According to DFT-r2SCAN, kyanite (Al2SiO5) ((100) plane strained biaxially by -2.4%) has a mean atomic volume of 8.8 A^3/atom. When unstrained Al2SiO5 (P-1) is measured, the volume is 9.19 Å³/atom (diffraction).

At the PET-MAD-S 1.6 (machine-learned potential) level, Ga5N4P in R3m, #160 shows a mean atomic volume of 12.8 A^3/atom.

According to DFT-HSE06, Pb5SnSe6 in C2/m, #12 has a mean atomic volume of 29.0 A^3/atom.

At the DFT-r2SCAN level, IrB2 in Pmmn, #59 shows a mean atomic volume of 9.6 A^3/atom.

According to DFT-HSE06, Na2ZnSnSe4 in I-42m, #121 has a mean atomic volume of 24.5 A^3/atom.

According to SevenNet-l3i5 (machine-learned potential), NbCo6Al5 in Cmmm, #65 has a mean atomic volume of 12.2 A^3/atom.

According to DFT-r2SCAN, hcp Mg in P63/mmc, #194 has a mean atomic volume of 22.4 A^3/atom. When it is measured, the volume is 23.79 Å³/atom (diffraction).

According to DFT-PBEsol, fcc Ni (-0.75% axial strain in the [111] direction) has a mean atomic volume of 10.3 A^3/atom. In the lab, unstrained Ni (Fm-3m) shows a volume of 10.94 Å³/atom (diffraction).

At the DFT-PBEsol level, cubic antiperovskite Ba3SnO (+3% axial strain in the [001] direction) shows a mean atomic volume of 31.8 A^3/atom. As measured, unstrained Ba3SnO (Pm-3m) has a volume of 32.34 Å³/atom (diffraction).

At the HSE06+D3 level, NbOBrI2 in C2/m, #12 shows a mean atomic volume of 30.6 A^3/atom.

According to DFT-r2SCAN, TiMnInC in P63mc, #186 has a mean atomic volume of 14.4 A^3/atom.

According to DFT-HSE06, In4AlN3As2 in Cm, #8 (-1% axial strain in the [010] direction) has a mean atomic volume of 18.3 A^3/atom.

At the r2SCAN+D3(BJ) level, Zr2NbReS8 in Imm2, #44 shows a mean atomic volume of 20.3 A^3/atom.

At the rSCAN level, K3RbPbP2 in R3m, #160 shows a mean atomic volume of 39.9 A^3/atom.

At the DFT-r2SCAN level, CdCr2VO6 in R3, #146 (38% unlike-species pairs, R3 ordering) shows a mean atomic volume of 10.4 A^3/atom.

At the DFT-PBEsol level, V3Cr4 in R-3, #148 (+1% axial strain in the [0001] direction) shows a mean atomic volume of 11.8 A^3/atom.